DFT results

(10-10)-oriented wurtzite AlN surface, 5.4 Å slab; LAK (remark: doubtful: it includes the strain energy of another functional's geometry); specific surface energy: 2.14 J m⁻²
orthorhombic tridymite (O2Si) (C222_1, orthorhombic); non-SCC DFTB (tight binding); volume per atom: 13.9 Å³ per atom [observed: volume 15.08 Å³/atom (diffraction)]
ferruccite (NaBF4) (Cmcm), (001) surface, 6.9 Å film; DFT-PBEsol; calculated minimum direct band gap: 7.955 eV
Co3Ni3S4Sn4 (Cm, monoclinic); DFT (LDA); volume per atom: 15.0 Å³ per atom
(10-10)-oriented F6InSc surface (R-3, rhombohedral), 4.9 Å slab; DFT-PBE (remark: doubtful: the cells may differ in a second way, such as a distortion that only some of them made, so their differences needn't come from the stated change); electron affinity (EA): 4.98 eV
ordered Si2.5Ge1.5C (C2, monoclinic), neutral vacant silicon site (site 1 of 3), 30-atom host supercell, chemical potentials taken from the elemental phases; SevenNet-l3i5 (machine-learned potential); energy of formation: 1.96 eV
PtS4Sn (C2/m, monoclinic), 2D form, 2 monolayers; rev-vdW-DF2; harmonic mean of the directional hole effective masses: 0.459 m_e
Ge4Ir2NiPd (Pm, monoclinic); DFT (LDA); DOS within ~0.4 eV of EF: 0.289 states/eV per atom
(100)-oriented Hf3N6Nb2Ti surface (C2/m, monoclinic), 20.0 Å slab; DFT-PBE; average nearest-neighbour interatomic distance: 2.181 Å; film thickness t from the outermost nuclear positions: 18.09 Å; smallest interatomic separation: 2.100 Å
(110)-oriented NbSi4Ti surface (F222, orthorhombic), 4.1 Å slab; DFT-PBEsol; average nearest-neighbour interatomic distance: 2.487 Å; film thickness t from the outermost nuclear positions: 2.271 Å; smallest interatomic separation: 2.453 Å
BRh3Sc (R-3m, rhombohedral), carbon at the boron position, sublattice concentration 1/7; optB88-vdW; DOS within ~0.4 eV of EF: 0.508 states/eV per atom
(100)-oriented Al2NiPt surface (Pmn2_1, orthorhombic), 6.2 Å slab; DFT-PBE; average nearest-neighbour interatomic distance: 2.472 Å; film thickness t from the outermost nuclear positions: 4.104 Å; smallest interatomic separation: 2.427 Å
(010)-oriented SSb2Te2 surface (C2/m, monoclinic), 6.2 Å slab; revPBE+D3(BJ); VBM depth below vacuum: 4.72 eV
(11-20)-oriented AlC2V surface (P6_3mc, hexagonal), 8.2 Å slab; DFT-PBEsol; average nearest-neighbour interatomic distance: 1.878 Å; film thickness t from the outermost nuclear positions: 6.761 Å; smallest interatomic separation: 1.804 Å
HfSn3Te4S4, sheet; DFT (LDA); calculated band gap: 0.00 eV
GeSb2Te4 (R3m), sheet, 1 layer; DFT (LDA) (remark: doubtful); electron affinity (EA): 4.49 eV